Rh2NbGa (I4/mmm) by r2SCAN+rVV10, quasi-harmonic to first order → r2SCAN-calculated average linear thermal expansivity at T = 300 K 8.7 ppm/K, mean α_L (r²SCAN, 300–1000 K) 9.1 ppm/K, Grüneisen γ (300 K, r²SCAN) 2.25, r2SCAN thermal pressure coefficient at 300 K 6.07 MPa/K
MgPd3 (I4/mmm) by r2SCAN → incompressibility 143 GPa
BaSm2Se4 (Pnma), neutral Se vacancy, Se-rich by r2SCAN+rVV10 → defect formation enthalpy ΔH_f 4.43 eV
BaGd2PtO5 (P4/mbm) by an estimate of Ce³⁺'s light (PBEsol ΔSCF and a learned potential's force constants) → estimated Ce³⁺ Stokes shift 0.36 eV, predicted full width at half maximum of each of the two Ce³⁺ emission sub-bands at 300 K 259 meV
Ra2Ru3O8 (C2/m) by r2SCAN → formation energy per atom -1.72 eV per atom
LN-type ZnSnO3, F_i defect by the study of a defect (r2SCAN, against HSE06's band edges) → ΔE_f of the defect at midgap under optimal growth conditions for its formation 3.12 eV, interstitial incorporation energy of fluorine from its elemental phase, with the Fermi level at the centre of the band gap 0.32 eV
Fe2GeO5 (P-1) by r2SCAN+U → volume 11.1 Å³ per atom
Ca2GeO4 (I41/acd) by r2SCAN → net magnetic moment μ 0.00 μ_B/atom
Nb20Ge14C (P-31m) by r2SCAN → density ρ 8.39 g/cm3, energy of cohesion 5.95 eV per atom, total DOS at the Fermi energy 0.509 per eV per atom
TmCu4Ge2 (P42/mnm), (211) surface by r2SCAN (remark: on (211), with the saddle 0.52 eV below the gas) → r2SCAN activation energy for H2O dissociation from the gas phase 0.00 eV
Mg4Zr3 (I4/mmm) by r2SCAN+rVV10 → formation energy per atom 0.00 eV per atom
HfGe11N16 (Pm) by r2SCANh → formation energy per atom -0.28 eV per atom
Y2Sc2Tl2O (I4/mmm) by r2SCAN+rVV10 → shear modulus G 57 GPa, elastic modulus (E) 141 GPa
YTa2N4 (Cmcm) by r2SCAN → net magnetic moment μ 0.00 μ_B/atom
RbAuO2 (Cmcm) by r2SCAN → density ρ 6.03 g/cm3, E_compound − E_competing phases -116 meV/atom, energy of cohesion 3.35 eV per atom [observed: density = 6.2 g/cm³ (KCuO2 type, X-ray diffraction)]
MoRhSi (Pnma) by r2SCAN (remark: the magnetic order is undecided) → max. atomic moment 0.55 μB, magnetic polarization J 0.00 T, Fermi-level spin polarization magnitude 0.00 %, energetic preference for ferromagnetism over the lowest-lying alternative ordering -8.9 meV per magnetic atom
Pr2PdO4 (Cmce) by r2SCANh → volume 14.7 Å³ per atom
La4GeAsTe2 (P2/m), (111) surface by r2SCAN+rVV10 → surface energy γ 0.71 J/m2
Bi2WO6 (C2/m) by HSE06+D3 → calculated band gap 3.23 eV
HAs3O6 (P21/c), (10-1) surface by DD-RSH-CAM, as a correction to r2SCAN → electron affinity χ calculated with DD-RSH-CAM 1.28 eV, ionisation potential of the most stable crystal face calculated with DD-RSH-CAM 8.82 eV
Ba2GeSe4 (P21/m) by r2SCAN+rVV10 → formation energy per atom -1.60 eV per atom
Ir2Si (Pnma), Rh as a dilute alloying solute by r2SCAN → enthalpy of solution of Rh -0.42 eV, heat of solution of rhodium at its solubility limit -0.06 eV, volume change per Rh solute atom -0.6 Å^3
GdMo5O8 (P21/c), (011)-oriented surface, on: anion by r2SCAN+U → adsorption energy of atomic hydrogen on a surface anion -0.57 eV
Pr2MgSi2 (P4/mbm) by r2SCAN → formation energy per atom -0.72 eV per atom
MgIn2Te4 (I-4) by r2SCAN+rVV10, without spin-orbit coupling, averaged at 300 K, over all directions → mean hole effective mass m_h* 0.74 m_0
HfCuGe2 (P4/nmm), (001)-oriented surface by r2SCAN (remark: on the Hf side of (001), next to Hf) → dissociation barrier of adsorbed H2O (r2SCAN) 0.59 eV, E_TS for H2O dissociation in r2SCAN -0.333 eV, E_ads(dissociated H2O, adjacent fragments, r2SCAN) -2.33 eV
Mn5Ir (Cmmm), (010)-oriented surface by r2SCAN → work function 4.24 eV
Ag2InGaSe4 (I-4) by an optimally tuned hybrid (PBE-based, with a spin-orbit correction) → calculated energy difference ΔE_g between the smallest direct and fundamental band gaps using the optimally tuned (OT) hybrid 0.00 eV
ZrNbTc2 (Fm-3m) by r2SCAN → shear modulus G 92 GPa, elastic modulus (E) 241 GPa
X2-Lu2SiO5 by r2SCAN → shear modulus G 68 GPa, elastic modulus (E) 169 GPa [observed: shear modulus = 71 GPa (polycrystal, 295 K, impulse excitation), Young's modulus = 176 GPa (polycrystal, 295 K, impulse excitation)]
MoCr4 (I4/m) by r2SCAN → formation energy per atom 0.10 eV per atom
Zn5In2Te8 (I-4m2), carriers: electrons by HSE06 with spin-orbit coupling where it matters, at 300 K → m*_DOS,e (HSE06) 0.21 m_0